First-principles data

| Crystal | Space group | Case | Functional | Remark | Highest phonon wavenumber at q = 0 (without LO–TO splitting) [cm-1] | experiment |
|---|---|---|---|---|---|---|
| Li₂UO₄ (lithium uranate) | I4/mmm, No. 139 | - | DFT (PBEsol) | without LO-TO splitting | 764 | - |
| Hf₈Rh₂AgAu | I4/mmm, No. 139 | ε_biax = -1% in the (110) plane | DFT (PBEsol) | without LO-TO splitting | 179 | - |
| Sr2AuN | R-3m | - | DFT (r2SCAN) | without LO-TO splitting | 365 | - |
| LaCeIr₂Ga₆ | Amm2, No. 38 | ε_biax = +1% in the (001) plane | DFT (PBEsol) | without LO-TO splitting | 258 | - |
| K2SeO4 | I4/mmm | - | DFT (PBEsol) | without LO-TO splitting | 699 | - |
| ordered Cs₀.₅Rb₀.₅LiTe | P4mm, No. 99 | lattice parameters set to CsRbLi₂Se₂ values | DFT (r2SCAN) | without LO-TO splitting | 373 | - |
| BP (boron phosphide) | P-6m2, No. 187 | - | GFN1-xTB (tight binding) | without LO-TO splitting | 922 | BP (zinc blende, F-43m): highest zone-centre phonon 794 cm⁻¹ (300 K, Raman scattering) |
| epsilon-Ti2N | P42/mnm | -3% biaxial strain in the (110) plane, other dimensions held | DFT (PBEsol) | without LO-TO splitting | 743 | - |